Q: What does r²SCAN give for HgZn7S6Se2 [#156]?
A: The atomic volume is 21.1 Å3/atom.

Q: What does SCAN+rVV10 give for intermetallic CaAgGa3 [#107]?
A: The atomic volume is 19.5 Å3/atom.

Task: estimate the PBEsol result for YNi4B (yttrium nickel boride) [#191] (10 GPa).
Answer: atomic volume 11.4 Å3/atom

Task: estimate the PET-OMat-S (machine-learned potential) result for CoNi4Ag3 [Cmmm].
Answer: atomic volume 13.3 Å3/atom

Task: estimate the rev-vdW-DF2 result for intermetallic LiHgBi [#63].
Answer: atomic volume 23.6 Å3/atom

Q: What does r2SCAN+D3(BJ) give for C22H14 [#2] (2 GPa)?
A: The atomic volume is 8.1 Å3/atom.
In the lab, C22H14 (P-1) at ambient pressure shows a volume of 9.68 Å³/atom (293 K, diffraction).

Task: estimate the MACE-MPA-0+D3(BJ) (machine-learned potential) result for Na2O8IBr [#119] (remark: doubtful: it relaxed to a cell whose proportions differ from the given one's by over 8%).
Answer: atomic volume 16.0 Å3/atom

Task: estimate the MEAM (force field) result for intermetallic Cr3Ni [#223] ((001) in-plane biaxial strain of +1%).
Answer: atomic volume 12.3 Å3/atom

Q: What does PET-OMat-S (machine-learned potential) give for intermetallic Ni5Sn [#65] ((001) in-plane biaxial strain of +3%)?
A: The atomic volume is 12.4 Å3/atom.

Task: estimate the LDA result for V5TaSiC3 [#156].
Answer: atomic volume 11.4 Å3/atom

Task: estimate the r2SCAN+rVV10 result for C28H24N2O4Se4 [#2].
Answer: atomic volume 10.4 Å3/atom

Q: What does MACE-MPA-0 (machine-learned potential) give for Ag2ZnSnOTe3 [Cm]?
A: The atomic volume is 27.2 Å3/atom.

Task: estimate the rVV10 result for face-centered cubic Ar.
Answer: atomic volume 34.5 Å3/atom

Q: What does PET-OMat-S (machine-learned potential) give for α-Nb2C [#62]?
A: The atomic volume is 14.3 Å3/atom.

Task: estimate the PET-OMat-S+D3(BJ) (machine-learned potential) result for Te2I [#12].
Answer: atomic volume 38.0 Å3/atom
As measured, Te2I (Pnma) has a volume of 35.98 Å³/atom (diffraction).

Q: What does HSE06 give for CoNiAg2 [P-6m2] (remark: doubtful)?
A: The atomic volume is 15.3 Å3/atom.